Q: What does PBE give for tetragonal intermetallic Zr₂Zn (I4/mmm)?
A: The atomic volume is 21 Å^3/atom.

Q: What does MACE-MPA-0 (machine-learned potential) give for hexagonal intermetallic ThAl₃ (P6₃/mmc)?
A: The atomic volume is 21 Å^3/atom.

Q: What does PBE+D3(BJ) give for monoclinic LiPO₂H₂ (C2/m)?
A: The atomic volume is 12 Å^3/atom.
Experiment gives it a volume of 12.86 Å³/atom (293 K, diffraction).

Task: estimate the PET-MAD-S 1.6 (machine-learned potential) result for zinc-blende indium antimonide.
Answer: atomic volume 35 Å^3/atom
Measurements on it find a volume of 34.12 Å³/atom (diffraction).

Q: What does PET-OMAD-S+D3(BJ) (machine-learned potential) give for rock-salt scandium nitride?
A: The atomic volume is 11 Å^3/atom.
Experimentally, it has a volume of 11.39 Å³/atom (diffraction).

Task: estimate the MACE-MPA-0 (machine-learned potential) result for AlGaAs2 (Cm).
Answer: atomic volume 24 Å^3/atom

Task: estimate the SevenNet-0 (machine-learned potential) result for monoclinic InGa₃Al₂As₅N (Cm).
Answer: atomic volume 23 Å^3/atom

Q: What does PBE give for B1 scandium antimonide?
A: The atomic volume is 25 Å^3/atom.
Experiment gives it a volume of 25.05 Å³/atom (diffraction).

Task: estimate the rigid-ion Morse (force field) result for SrZrO3 (Pnma).
Answer: atomic volume 14 Å^3/atom
When it is measured, the volume is 13.79 Å³/atom (diffraction).

Task: estimate the r2SCAN result for InGa3Sb4 (P-43m).
Answer: atomic volume 30 Å^3/atom

Q: What does PBEsol give for hexagonal intermetallic La₂CoNi₇Zn₂ (P6̄m2)?
A: The atomic volume is 14 Å^3/atom.

Task: estimate the rev-vdW-DF2 result for TlSe-type thallium monosulfide.
Answer: atomic volume 27 Å^3/atom
As measured, it has a volume of 25.76 Å³/atom (diffraction).

Task: estimate the PET-OMAD-S (machine-learned potential) result for rhombohedral TlBiSeTe (R3m).
Answer: atomic volume 31 Å^3/atom

Q: What does PBE give for orthorhombic Ga₂AlAsSb₂ (Imm2)?
A: The atomic volume is 28 Å^3/atom.

Task: estimate the r2SCAN result for Al3InGa2Sb6 (P1).
Answer: atomic volume 30 Å^3/atom

Task: estimate the MACE-MPA-0 (machine-learned potential) result for triclinic In₂Ga₆P₆SbAs (P1).
Answer: atomic volume 24 Å^3/atom

Q: What does PET-MAD-S 1.6 (machine-learned potential) give for monoclinic hafnium titanate (P2/c)?
A: The atomic volume is 13 Å^3/atom.

Q: What does r2SCAN+D3(BJ)-ATM give for hexagonal LaCl3 (P63/m)?
A: The atomic volume is 27 Å^3/atom.

Task: estimate the PBEsol result for ottemannite tin sesquisulfide.
Answer: atomic volume 23 Å^3/atom
Experimentally, it has a volume of 23.34 Å³/atom (diffraction).

Task: estimate the r2SCAN result for monoclinic Sn₃Si₃Ge₂ (Cm).
Answer: atomic volume 26 Å^3/atom

Task: estimate the PBE result for hexagonal intermetallic Na₈MgIn₃Pb₄ (P6̄m2).
Answer: atomic volume 30 Å^3/atom

Task: estimate the MACE-MPA-0+D3(BJ) (machine-learned potential) result for monoclinic BiSbSeTe₂ (C2/m).
Answer: atomic volume 31 Å^3/atom

Task: estimate the MACE-MPA-0+D3(BJ) (machine-learned potential) result for orthorhombic Pb₂ZrSnO₆ (lead zirconium tin oxide) (Pmm2).
Answer: atomic volume 14 Å^3/atom

Q: What does PET-OMat-S (machine-learned potential) give for hexagonal intermetallic AgAl (P6̄m2)?
A: The atomic volume is 17 Å^3/atom.
In experiments on AgAl (R-3m), the volume is 17.18 Å³/atom (diffraction).

Q: What does LDA give for tetragonal rutile vanadium dioxide?
A: The atomic volume is 9 Å^3/atom.
Experiment gives it a volume of 9.77 Å³/atom (diffraction).

Task: estimate the MEAM (force field) result for monoclinic intermetallic Fe₂CoNi₃ (C2).
Answer: atomic volume 11 Å^3/atom

Q: What does PBE give for AlGaCuO4 (Cm)?
A: The atomic volume is 11 Å^3/atom.

Q: What does PBEsol give for Sn3Ge3SeS2Te3 (Cm)?
A: The atomic volume is 26 Å^3/atom.

Task: estimate the SevenNet-l3i5 (machine-learned potential) result for tetragonal Ca₃Cu₂O₄Cl₂ (I4/mmm).
Answer: atomic volume 15 Å^3/atom

Task: estimate the PET-MAD-S 1.6 (machine-learned potential) result for Ti2AlC MAX phase (P63/mmc).
Answer: atomic volume 14 Å^3/atom

Q: What does PBE+D3(BJ) give for tetragonal rubidium tetrachlorocadmate (I4/mmm)?
A: The atomic volume is 32 Å^3/atom.

Q: What does PBEsol give for NbAs (I41md)?
A: The atomic volume is 17 Å^3/atom.
As measured, it has a volume of 17.39 Å³/atom (diffraction).